First-principles data

MACE-MPA-0 (machine-learned potential) predicts that InAlGa2AsP3 (space group Cm) has a mean atomic volume of 23 A^3/atom.
GGA-PBE gives V2HfH4 (space group I41/a) (biaxial ε_∥ = -0.5%, (001) plane) a mean atomic volume of 8 A^3/atom.
GGA-PBE gives ScYbSi2 (space group Amm2) a mean atomic volume of 20 A^3/atom.
PBE+U predicts that RbKCr2F8 (space group Pmmn) has a mean atomic volume of 15 A^3/atom.
Experimentally, NiSi (Pnma) at ambient pressure has a volume of 12.10 Å³/atom (diffraction). GGA-PBEsol predicts that orthorhombic nickel monosilicide (space group Pnma) (pressure: 10 GPa) has a mean atomic volume of 11 A^3/atom.
rev-vdW-DF2 predicts that ReV2TaS8 (space group P2/m) has a mean atomic volume of 18 A^3/atom.
GGA-PBE gives TiNbCSi (space group R3m) (at 6 GPa) a mean atomic volume of 13 A^3/atom.
r²SCAN predicts that cubic BiAlO3 has a mean atomic volume of 11 A^3/atom.
GGA-PBEsol predicts that Sn2HfMg3O9 (space group P4/mmm) has a mean atomic volume of 13 A^3/atom.
MEAM (force field) gives SiC3 (space group R3m) (+0.75% biaxial strain in the (0001) plane) a mean atomic volume of 7 A^3/atom.
GGA-PBEsol predicts that Co5NbTa2Ti2 (space group P4/mmm) has a mean atomic volume of 13 A^3/atom.
GGA-PBE gives Ge5Si3 (space group P3m1) a mean atomic volume of 22 A^3/atom.
MACE-MPA-0 (machine-learned potential) predicts that Zr2CO (space group R-3m) has a mean atomic volume of 13 A^3/atom.
Measurements on AlAs (F-43m) find a volume of 22.67 Å³/atom (diffraction). MACE-MPA-0 (machine-learned potential) predicts that B1 aluminum arsenide has a mean atomic volume of 18 A^3/atom.
optB88-vdW predicts that Ti3SSe5 (space group P3m1) has a mean atomic volume of 22 A^3/atom.
PBE+U gives NiK2C2O6 (space group Fdd2) a mean atomic volume of 16 A^3/atom.
PET-MAD-S 1.6 (machine-learned potential) gives SiIn (space group P63mc) a mean atomic volume of 27 A^3/atom.
GGA-PBEsol predicts that Mo3WHf2N6 (space group P3m1) has a mean atomic volume of 10 A^3/atom.
GGA-PBE predicts that Ta2HfCaO8 (space group P2) (-0.8% uniaxial strain parallel to [001]) has a mean atomic volume of 13 A^3/atom.
MACE-MPA-0 (machine-learned potential) predicts that AlCuRu (space group P3m1) (pressure: 9 GPa) has a mean atomic volume of 13 A^3/atom.
In experiments on unstrained ZnCO3 (R-3c), the volume is 9.39 Å³/atom (diffraction). GGA-PBE predicts that smithsonite (zinc carbonate) (biaxial ε_∥ = -3%, (10-10) plane) has a mean atomic volume of 9 A^3/atom.
Experiment gives ScN (Fm-3m) a volume of 11.39 Å³/atom (diffraction). GGA-PBEsol predicts that cubic scandium nitride has a mean atomic volume of 11 A^3/atom.
In experiments on AlN (P63mc), the volume is 10.43 Å³/atom (diffraction). PET-MAD-S 1.6+D3(BJ) (machine-learned potential) predicts that aluminum nitride (space group P-6m2) has a mean atomic volume of 9 A^3/atom.
GGA-PBEsol predicts that NaBaNbBiO6 (space group F-43m) has a mean atomic volume of 15 A^3/atom.